Within PBE0@PBE, a two-dimensional (2D) nanosheet of γ-GaSe (thickness of 3 layers) is found to have an ionization potential of 5.99 eV. Measurements on GaSe (P-6m2) find an ionisation energy of 5.4 eV (ultraviolet photoemission in ultrahigh vacuum). A neutral Co-on-Si antisite defect (CoSi) (site 3 of 3) in Ru2Co3Si5 (P4/mmm) (periodic cell with 40 atoms) was studied in r2SCAN meta-GGA, where its density of states within about 0.4 eV of the Fermi level equals 0.293 states/eV per atom, its spin polarisation near the Fermi level equals -6.99 %, its net spin moment of the cell equals 12.77 μB and its largest spin moment on one atom equals 1.622 μB. The (110) surface of ZrTiSi4 (F222) (6.4 Å film) was studied in DFT (PBEsol), where its surface energy equals 2.24 J/m2. CaTiO3 (R-3) was studied in PBEsol+U (remark: doubtful), where its hole mass (harmonic mean over directions) equals 1.849 m_e. Within HSEsol, a two-dimensional (2D) nanosheet of HfSTe (biaxial strain ε∥ = +2%) (remark: doubtful) is found to have an electron affinity of 4.55 eV. A neutral native Sn interstitial (Sn_i) in MgSnO2 (Pm) (24-atom supercell, elemental reference states) was studied in SevenNet-l3i5 (machine-learned potential) (remark: doubtful: it includes the strain energy of another functional's geometry), where its formation energy equals 1.49 eV. Within HSE06 hybrid DFT, Si3GeSn2(100) (Imm2) (hydrogen-terminated film, 8.2 Å thick) is found to have an ionization potential of 4.88 eV. LaSbTe(100) (P4/nmm) (thickness t = 10.9 Å) was studied in MS2 (remark: doubtful), where its density of states within about 0.2 eV of the Fermi level equals 0.421 states/eV per atom. Neutral Li in an interstitial position (Li_i) in cubic perovskite KMgF3 (periodic cell with 40 atoms) was studied in r2SCAN meta-GGA (remark: doubtful), where its net spin moment of the cell equals 0.298 μB and its largest spin moment on one atom equals 0.004 μB. Within PET-OMAD-S+D3(BJ) (machine-learned potential), Bi4S3Te3 (C2/m) is found to have a shear modulus (Hill average) of 22.75 GPa, a Young's modulus (Hill average) of 57.79 GPa and a Poisson's ratio (Hill average) of 0.270. Within r2SCAN meta-GGA, BaMgF2Cl2 (Cm) is found to have a calculated widest gap near the Fermi level of 5.771 eV and a calculated gap between filled and empty levels of 5.771 eV. zinc blende FeN(110) (thickness t = 7.4 Å) was studied in r2SCAN meta-GGA (remark: doubtful), where its work function equals 4.96 eV.